First-principles data

compound, symmetry, case, method, remark, result, experiment
cubic CdS, "F-43m, No. 216", -, PBEsol, -, bulk modulus B0 61 GPa, "CdS (hexagonal, P63mc): bulk modulus 59 GPa (polycrystal, 293 K)"
BeSbSe3, "R-3, No. 148", -, PET-OMAD-S+D3(BJ) (machine-learned potential), -, Voigt–Reuss–Hill shear modulus 17.29 GPa; E_VRH 45.83 GPa; elastic stiffness constant C11 104.4 GPa; elastic stiffness constant C12 44.93 GPa; elastic stiffness constant C13 26.62 GPa; elastic stiffness constant C33 41.08 GPa, -
SiC, "P6_3/mmc, No. 194", -, PBEsol, -, density of states within about 0.2 eV of the Fermi energy 0.117 states/eV per atom; energy relative to the R3m phase 708.0 meV/atom, -
beta-Si3N4, -, 2.5 GPa, GFN1-xTB (tight binding), -, volume 11.2 Å^3/atom, "Si3N4 (P63/m) at ambient pressure: volume 10.39 Å³/atom (200 K, diffraction)"
Ge5Si9, "Imm2, No. 44", under +1.12% shear between [100] and [001], PET-OMat-S (machine-learned potential), -, energy relative to the unstrained structure 0.598 meV/atom; τ_shear 0.761 GPa, -
BaVFeO4, Cm, -, PBE+U, -, total magnetic moment per atom 0.00 μB/atom, -
Cd2SSe, P4/mmm, -, revPBE, -, density of states within about 0.2 eV of the Fermi energy 0.082 states/eV per atom, -
antifluorite Mg2Ge, -, 2 GPa, GLLB-SC, -, calculated lowest direct bandgap 1.852 eV, Mg2Ge (Fm-3m) at ambient pressure: smallest direct gap 1.64 eV
Nb3Co3GeSi2, "P-62m, No. 189", -, PBE, -, highest spin moment of any atom 0.000 μB, -
Ba2PdHgO4, "P4/mmm, No. 123", -, PBE, doubtful: it includes the strain energy of another functional's geometry, ΔHf -1.51 eV per atom, -
Zn5S4Se, "I-4m2, No. 119", -, RPBE, -, volume 22.2 Å^3/atom, -
In3ScN4, "Pc, No. 7", cell parameters taken from In3AlN4, LDA, doubtful, hole eff. mass (directional harmonic avg.) 0.476 m_e, -
Ge2SSe, -, two-dimensional structure, PBE, without LO-TO splitting, highest optical phonon frequency at Γ 300 cm⁻¹, -
Pb2SSe, P4/mmm, +1% uniaxial strain along [001], BLYP, -, volume 30.7 Å^3/atom, -
In3GaAs4, "R3m, No. 160", "(0001) biaxial strain, ε∥ = +1.6%, ε⊥ = 0", PBEsol, without LO-TO splitting, highest optical phonon frequency at Γ 238 cm⁻¹, -
NiBrCl, Cc, -, rev-vdW-DF2, -, ρ 4.104 g/cc; ⟨dNN⟩ 2.227 Å; a 12.13 Å; b-axis lattice constant 3.925 Å; c-axis lattice parameter 6.013 Å; conventional unit cell angle β 100.3 deg, -
PtCoSi2, "Pmc2_1, No. 26", -, LDA (VWN), -, density of states within about 0.2 eV of the Fermi energy 0.244 states/eV per atom, -
Al4AsSb3, "Cm, No. 8", under biaxial strain of +1.5% in the (010) plane, PBE0, -, calculated lowest direct bandgap 1.970 eV, -
Ba2TiSnO6, "P4/mmm, No. 123", under biaxial strain of -1.5% in the (001) plane, LDA, -, energy relative to the unstrained structure 7.156 meV/atom; mean in-plane normal stress in the tension-positive convention -6.183 GPa, -
Cs3CdBr5, I4/mcm, -, PBEsol, doubtful, hole eff. mass (directional harmonic avg.) 2.513 m_e, -
Sr2MnReO6, "Fm-3m, No. 225", -, vdW-DF-C09, doubtful, density of states within about 0.2 eV of the Fermi energy 0.364 states/eV per atom; degree of spin polarisation around EF -13.03 %; highest spin moment of any atom 2.871 μB, -
GeSnO4, "F-43m, No. 216", -, GW (G₀W₀@PBE), -, calculated lowest direct bandgap 4.387 eV, -
La2CoZrO6, "P4/mmm, No. 123", -, MACE-MPA-0 (machine-learned potential), -, wavenumber of the lowest-lying optical phonon at the Brillouin zone centre (negative if imaginary) -160.4 cm⁻¹, -
In2SeS, "Pmn2_1, No. 31", -, PBE, -, conduction-band effective mass 0.32 m_e, -